Benchmark for ZrCuHg2 (F-43m)

Lattice constant a: calculated: r2SCAN meta-GGA 6.693 Å | measured: 6.96 Å (diffraction)
Volume: calculated: DFT (PBEsol) 18.19 Å³/atom; PET-MAD-S 1.6 (machine-learned potential) 18.68 Å³/atom; DFT (PBE) 19.23 Å³/atom; r2SCAN meta-GGA 18.73 Å³/atom | measured: 21.07 Å³/atom (diffraction)